1. Re2SSe2Te in P3m1: HSE computed electronic band gap 0.00 eV
2. ordered Sn0.5Ge0.5S in Pmc21: MS2 computed electronic band gap 0.93 eV
3. HfZrSi2O8 in C222, same cell size and shape as HfZrTi2O8: HSE computed electronic band gap 5.02 eV
4. Li2InGaO4 in P-6m2: HSE03 computed electronic band gap 3.24 eV
5. HgZnSTe in R3m, at a pressure of 8 GPa: DFT-LDA computed electronic band gap 0.00 eV
6. Bi2Sb2Se3Te3 in Cm, strained +1.12% in shear between [001] and [010]: HSE (remark: doubtful: the step to a band edge, which was taken from another method's bands, may not hold here) computed electronic band gap 0.00 eV
7. InGaAl2N4 in P-42m, +0.5% biaxial strain in the (001) plane: PBE0 computed electronic band gap 3.82 eV
8. ordered MgSe0.5S0.5 in P4/mmm: GGA-PBE computed electronic band gap 2.13 eV
9. ordered Ta0.25Nb0.75Se2 in P2/m, -0.75% uniaxial deformation along [100]: GFN1-xTB (tight binding) computed electronic band gap 0.00 eV
10. PbS in Fm-3m, same cell size and shape as PbSe: GW (G0W0 from PBE) computed electronic band gap 0.96 eV; vs measured: unstrained PbS (Fm-3m): band gap = 0.4 eV (298 K)
11. In2AlAs3 in I-4m2: HSE03 computed electronic band gap 0.71 eV
12. EuGe2-type CaSi2 in P-3m1: GGA-PBE computed electronic band gap 0.00 eV; vs measured: CaSi2 (6-layer polytype, R-3m): band gap = 0 eV (metallic, no gap)